Simulation summary

PBEsol run on Cu3AuS2 [R32] finished: harmonic average of the effective mass of holes over crystal directions = 1.200 m0, GH = 8.50 GPa, VRH Young's modulus = 24.53 GPa, stiffness matrix element C11 = 122.5 GPa, stiffness matrix element C12 = 92.33 GPa
PBEsol run on Y6Cu6InGe2 [C2/m], pressure: 15 GPa finished: calculated Eg = 0.00 eV
PBEsol run on MgLiCuSiSTe3 [P1] finished: volume per atom = 25.7 Å^3/atom
PBEsol+DMFT run on VSn2PtSe8 [P3m1] finished: max. long-lived d moment (PM state) = 1.647 μ_B, largest instantaneous d-electron local moment = 2.249 μ_B, mass enhancement m*/m = 2.761
PBEsol run on ordered Ta2.5Nb2.5Mn [Pmmm] finished: calculated Eg = 0.00 eV
HSE06+D3(BJ) run on TiSe2 [P63mc], at 1 GPa finished: calculated Eg = 0.00 eV; vs expt.: TiSe2 (1T, normal state (1x1x1), P-3m1) at ambient pressure: band gap = 0.08 eV (300 K, ARPES)
PET-OMat-S (machine-learned potential) run on NbCo3Si4 [R3] finished: compression modulus = 164 GPa
HSE06 run on tin monocarbide [R3m] finished: calculated min. direct gap = 1.641 eV
r2SCAN run on SrPb2SnTe3S [Pm], uniaxially strained by +2% along [100], zero transverse strain finished: strain energy = 2.157 meV/atom, uniaxial stress (+ tensile, − compressive) = 1.032 GPa
r2SCAN run on paramontroseite vanadium(IV) oxide, uniaxial strain ε = -1% along [001] finished: volume per atom = 10.5 Å^3/atom; vs expt.: unstrained VO2 (Pnma): volume = 11.21 Å³/atom (diffraction)
vdW-DF2 run on MnFe2Pt2Pd5 [P4mm], fixed MnFe2Pt2Ni5 cell finished: calculated Eg = 0.00 eV
BEEF-vdW run on MnCr2SnO6 [R3] (remark: doubtful: it includes the strain energy of another functional's geometry) finished: formation enthalpy = -1.78 eV per atom
r²SCAN+D3(BJ)-ATM run on thortveitite-type lutetium disilicate finished: me* = 0.48 m0
mTASK run on ScAl6GaAs8 [P3m1] finished: harmonic average of the effective mass of holes over crystal directions = 0.364 m0
MACE-MPA-0 (machine-learned potential) run on KZr2PbO6 [C2/c] finished: formation enthalpy = -2.58 eV per atom
PBEsol run on RuAgF6 [R-3], uniaxial strain ε = +2.4% along [0001] finished: calculated Eg = 0.55 eV
PBEsol run on FePd4Zn [P4/mmm], applied [110]–[001] shear of +1.2% (remark: not the ground state) finished: calculated Eg = 0.00 eV
HSE06 run on vacancy-ordered double perovskite cesium hexabromotellurate(IV), uniaxial strain ε = +0.75% along [001] (remark: doubtful) finished: harmonic average of the effective mass of holes over crystal directions = 1.812 m0
r2SCAN run on BaPb3 [R-3m], (0001) plane strained biaxially by -0.8% finished: (0001) out-of-plane strain = 0.476 %
vdW-DF2 run on FePtNiCu [I-4m2] finished: density of states N(E) averaged over approximately EF ± 0.2 eV = 0.561 states/eV per atom, ⟨vF⟩ = 4.135 10⁵ m/s, electron spin polarization in an energy window around EF = -42.24 %, maximum local spin moment = 2.979 μ_B
PBEsol run on bismuth orthoniobate [Cmc21], uniaxial strain ε = +2% along [100] finished: volume per atom = 13.7 Å^3/atom; vs expt.: unstrained BiNbO4 (P-1): volume = 13.55 Å³/atom (diffraction)
PBEsol run on MgY2Ag [P4/mmm] finished: density of states N(E) averaged over approximately EF ± 0.2 eV = 0.984 states/eV per atom, ⟨vF⟩ = 2.530 10⁵ m/s
HSE06 run on CaCo2AsP [I4mm] finished: calculated Eg = 0.00 eV
LDA run on C16H24B2P2 [P-1] finished: calculated min. direct gap = 3.948 eV
TASK run on SBr3 [Cm] finished: calculated min. direct gap = 1.903 eV
TM run on BaSrY2O5 [P-1], ordered P-1 structure with 0% unlike-atom pairs (remark: doubtful: it includes the strain energy of another functional's geometry) finished: E − E(Cm ordering) = -4.373 meV/atom
PET-OMAD-S (machine-learned potential) run on Pd4In3 [R-3] (remark: without LO-TO splitting) finished: highest optical phonon frequency at Γ = 190 cm⁻¹
PET-MAD-S 1.6+D3(BJ) (machine-learned potential) run on In5C3N [P63mc] finished: compression modulus = 110 GPa
HSE06 run on TiNi3Au2 [Cmmm], fixed TiPd3Au2 cell finished: calculated Eg = 0.00 eV
r2SCAN run on In8Al2P8BiSb [Pm] finished: formation enthalpy = -0.32 eV per atom
r2SCAN run on BaSrP2F10 [Imm2], fixed BaSrB2F10 cell finished: harmonic average of the effective mass of holes over crystal directions = 1.924 m0
r2SCAN run on Cu4Al3 [R3] finished: mass per unit volume = 6.214 g/cc, average distance from each atom to its closest neighbor = 2.555 Å, a-axis length = 6.962 Å, lattice constant c = 6.400 Å, minimum distance from Cu to any other atom = 2.545 Å; vs expt.: Cu4Al3 (ζ): density = 5.6 g/cm³